Simulation summary

Within MACE-MPA-0 (machine-learned potential), GeSiN2O (P1, #1) (P1 order with 71% unlike pairs) is found to have an average volume per atom of 13 A^3/atom. Within PBE0@PBE, Sn2Ge2SeTe3 (Pm, #6) (+0.5% biaxial strain in the (001) plane) is found to have a calculated Eg (direct) of 1.518 eV. Within GFN1-xTB (tight binding), Ag5Cl3Br2 (Immm, #71) is found to have a harmonic average of the effective mass of holes over crystal directions of 1.056 m_0. NaSH (Pbcm, #57) was studied in DFT-PBEsol, where its formation enthalpy equals -0.7 eV/atom. When NaSH (R-3m) is measured, the formation enthalpy is -0.81957 eV/atom (298 K). AuSbTe2 (R3m) was studied in PBE+D3(BJ) (remark: doubtful), where its density of states N(E) averaged over approximately EF ± 0.2 eV equals 0.132 states/eV per atom. Within vdW-DF-cx, AlB3N2Sb2 (P3m1, #156) is found to have a density of states N(E) averaged over approximately EF ± 0.2 eV of 0.206 states/eV per atom. Within DFT-PBEsol, Zr3Mn3Sn2 (P-6m2) (on the lattice of Ti3Mn3Sn2) is found to have a density of states N(E) averaged over approximately EF ± 0.2 eV of 1.082 states/eV per atom, a spin polarization ratio near the Fermi energy of -6.51 % and a largest on-site spin moment of 2.385 μB. zinc-blende AlSb (-1.2% biaxial strain in the (111) plane) was studied in PBE+D3(BJ), where its average volume per atom equals 29 A^3/atom. Measurements on unstrained AlSb (F-43m) find a volume of 28.86 Å³/atom (diffraction). Within PBE+D3(BJ), Ti2Sn3S5Se5 (P3m1) (+1.5% biaxial strain in the (0001) plane) is found to have a total energy per atom referenced to zero strain of 4.075 meV/atom and a mean in-plane stress σ∥ (positive = tensile) of 1.974 GPa. Within DFT-PBE, Li2HOI (Pnma) is found to have a formation enthalpy of -1.5 eV/atom. Within DFT-PBE, FeCoB2 (I-4m2, #119) is found to have a density of states N(E) averaged over approximately EF ± 0.2 eV of 0.519 states/eV per atom, a spin polarization ratio near the Fermi energy of -46.95 % and a largest on-site spin moment of 1.622 μB. Al2PSb (R3m) (Pm order with 50% unlike pairs) was studied in DFT-PBEsol, where its average volume per atom equals 25 A^3/atom. SrPbTi2O6 (P4mm) was studied in PW91 (remark: doubtful), where its electron effective mass equals 0.66 m_0. h-BN (P63/mmc) (-2% biaxial strain in the (0001) plane) was studied in GFN1-xTB (tight binding) (remark: doubtful), where its harmonic average of the effective mass of holes over crystal directions equals 1.204 m_0. HfSiC2 (P6_3mc, #186) (-3% uniaxial strain along [11-20]) was studied in optB88-vdW, where its calculated Eg (direct) equals 0.866 eV. Within Tersoff (force field), SiGe (I-4m2) (-0.8% biaxial strain in the (001) plane) is found to have a total energy per atom referenced to zero strain of 1.290 meV/atom and a mean in-plane stress σ∥ (positive = tensile) of -1.222 GPa.